We ran r²SCAN on ScIn3O6 (scandium indium oxide) (R3) (at the lattice parameters of YIn3O6) and found that its mean NN distance is 2.147 Å and its average Sc-site bond length (6 nearest neighbors) is 2.174 Å.

We ran HSE on P4Si3 (Fd-3m) and found that its calculated bandgap energy is 0.00 eV.

We ran r²SCAN on MgHg3ZnTe5 (R3m) (-1.2% uniaxial strain along [11-20]) and found that its mean atomic volume is 33.6 Å^3/atom.

When ordered Cd0.25Hg0.75Se0.75Te0.25 (Cm) is calculated with HSE, the ΔHf is -0.39 eV atom⁻¹.

We ran CHGNet 0.3.0 (machine-learned potential) on MnAuF6 (R-3) and found that its elastic constant C11 is 8.04 GPa, its elastic constant C12 is -8.47 GPa, its elastic constant C13 is 7.32 GPa, its elastic constant C33 is 46.28 GPa and its elastic constant C44 is 7.05 GPa.

When ordered Rb0.5Cs0.25K0.25AgSe (C2/m) is calculated with HSE, the average Se-site bond length (3 nearest neighbors) is 2.643 Å.

We ran vdW-DF-cx on ordered Mg0.2Hg0.4Zn0.4Se (I-4m2) and found that its calculated bandgap energy is 0.36 eV.

When wurtzite BeO (P63mc) (-2% biaxial strain in the (10-10) plane) is calculated with WC, the mean atomic volume is 6.7 Å^3/atom. Measurements on unstrained BeO (P63mc) find a volume of 6.90 Å³/atom (diffraction).

When ordered Ga0.4Al0.6P0.8As0.2 (Imm2) (biaxial ε∥ = +2.4%, (010) plane) is calculated with r²SCAN, the softest optical mode frequency at q = 0 (negative if unstable) is 80.81 cm⁻¹, the average high-frequency dielectric constant is 8.446 and the zero-frequency electronic refractive index (directional average) is 2.906.

We ran PET-OMAD-S+D3(BJ) (machine-learned potential) on Ca2Cl2S (P-3m1) and found that its bulk modulus B is 31 GPa.

We ran GGA-PBEsol on alpha-Ti (P63/mmc) (remark: doubtful) and found that its ρph(300 K) in the ab plane is 57.64 μΩ·cm, its phonon contribution to the c-axis resistivity at 300 K is 53.59 μΩ·cm, its electron-phonon mass enhancement parameter λ is 0.726 and its electronic mean free path at T = 300 K is 2.389 nm. In experiments on it, the resistivity is 45.35 μΩ cm (α, hexagonal close-packed, single crystal, in the basal plane, 298 K), the resistivity is 48 μΩ cm (hexagonal, single crystal, along c, 298 K) and the electron–phonon coupling constant is 0.38 (by McMillan's formula, from Tc and Debye temperature, mu* = 0.13).

We ran DFT-LDA on stannite copper cadmium germanium selenide and found that its mean atomic volume is 21.9 Å^3/atom.